Simulation summary

PET-OMAD-S (machine-learned potential) gives B11 TiAu (under biaxial strain of -3% in the (110) plane) a mean atomic volume of 15.7 Å3/atom. In experiments on unstrained TiAu (Pm-3m), the volume is 17.23 Å³/atom (diffraction).
optB88-vdW gives CuWS4 (space group P2/c) (pressurized to 6 GPa) a DOS within ~0.4 eV of E_F of 0.493 states/eV per atom.
MACE-MPA-0 (machine-learned potential) gives Lu3Pb7 (space group Cmmm) an enthalpy of formation of -0.23 eV/atom.
GGA-PBEsol predicts that Co3Ni3Pd2 (space group Pmmm) has a computed energy band gap of 0.00 eV.
r²SCAN gives Al3B4P5As2 (space group Imm2) (under biaxial strain of +1.5% in the (010) plane) an a-axis length of 3.543 angstrom, a b of 3.479 angstrom, a unit-cell edge length c of 36.61 angstrom, a volumetric mass density of 3.156 g cm⁻³, an average nearest-neighbor distance of 2.165 angstrom and a shortest center-to-vertex distance in the Al coordination polyhedron of 2.307 angstrom.
GGA-PBEsol predicts that ordered Hg0.25Cd0.75S (space group R3m) has a harmonic mean of the directional hole effective masses of 0.173 m_e, a modulus of rigidity (Hill average) of 17.10 GPa, a VRH Young's modulus of 46.93 GPa, a single-crystal elastic constant C11 of 90.48 GPa and a single-crystal elastic constant C12 of 49.95 GPa.
SCAN+rVV10 gives Hf2CN4 (space group P-3m1) (under biaxial strain of +2% in the (0001) plane) an electron effective mass of 0.94 m_e.
LDA predicts that MnRhCoAl (space group P42/mmc) has a mean atomic volume of 11.9 Å3/atom.
TM predicts that La2CuIrAs2O2 (space group P-4m2) (under biaxial strain of -1.5% in the (001) plane) has a DOS within ~0.2 eV of E_F of 0.427 states/eV per atom.
PET-OMat-S (machine-learned potential) predicts that Mo2Co3Al (space group P63/mmc) (remark: without LO-TO splitting) has a highest-frequency Γ mode without LO–TO splitting of 480 cm-1.
GGA-PBEsol gives BaNbSb2 (space group R-3m) a lowest optical phonon frequency at Γ (imaginary shown as negative) of 82.46 cm-1.
HSE06+D3 predicts that C4H4N8O2 (space group P21/c) (+2.4% uniaxial strain along [001]) has a d_max from N to its first coordination shell of 1.407 angstrom and a ⟨ε_⊥⟩ of -1.022 %.